crystal; symmetry; system; theory; result; observed
SnBaCe₂O₆; No. 146; -; DFT-r2SCAN; E_form -3.0 eV/atom; -
Sc₂SiO₅; No. 36; -; DFT-PBEsol; calculated VBM–CBM gap 3.9 eV; -
chalcopyrite SnZnP₂; No. 122; -1.5% uniaxial strain along [001]; DFT-PBEsol; "strain energy 1.186 meV atom⁻¹; uniaxial stress σ (positive in tension) -1.081 GPa"; -
GaScN₂; No. 156; -; DFT-PBE; "elastic constant C33 196.9 GPa; elastic constant C44 52.58 GPa; isotropic Poisson ratio (VRH) 0.323; aggregate compressional wave velocity VP 7.066 km s⁻¹; transverse sound velocity vt of the polycrystalline aggregate 3.613 km s⁻¹; Debye temperature ΘD from the average sound velocity 509.5 K"; -
HfF₂I₂; No. 65; +1.6% uniaxial strain along [100]; PBE+D3(BJ); uniaxial stress σ (positive in tension) 2.024 GPa; -
AlSc₄N₅; No. 12; -; PET-OMAD-S (machine-learned potential); B0 209 GPa; -
ZrPbO₃; No. 221; on the lattice of PbTiO3; DFT-PBEsol; calculated minimum direct band gap 2.362 eV; -
MoZrSe₄; No. 187; at 6 GPa; rev-vdW-DF2; electronic density of states at the Fermi level N(EF) 0.284 states/eV per atom; -
VSSe; -; sheet; revPBE; highest spin magnetic moment among all atomic sites 0.852 Bohr magnetons; -
NiCo₂RuSi₈; No. 12; +0.5% biaxial strain in the (010) plane; SevenNet-0 (machine-learned potential); mean atomic volume 14 Å^3/atom; -
Pb₃La; No. 221; -; DFT-r2SCAN; "mean density of states in a window of roughly ±0.2 eV centred on EF 0.637 states/eV per atom; Hill shear modulus 20.97 GPa; E_VRH 55.46 GPa; elastic constant C11 70.54 GPa; elastic constant C12 42.72 GPa; elastic constant C44 27.62 GPa"; -
CuNiCo; No. 5; -; EAM (force field); B0 162 GPa; -
VWS₂Se₂; No. 156; -; PBE+D3(BJ); "electronic density of states at the Fermi level N(EF) 0.244 states/eV per atom; spin polarization near EF -57.14 %; highest spin magnetic moment among all atomic sites 0.658 Bohr magnetons"; -
α-B; R-3m; -; PET-OMAD-S (machine-learned potential); mean atomic volume 7 Å^3/atom; volume = 7.32 Å³/atom (diffraction)
rhombohedral MoS₂; -; -; DFT (LDA); calculated VBM–CBM gap 0.7 eV; -
AlRu₈Ta₃; No. 160; -; DFT-r2SCAN; mean atomic volume 15 Å^3/atom; -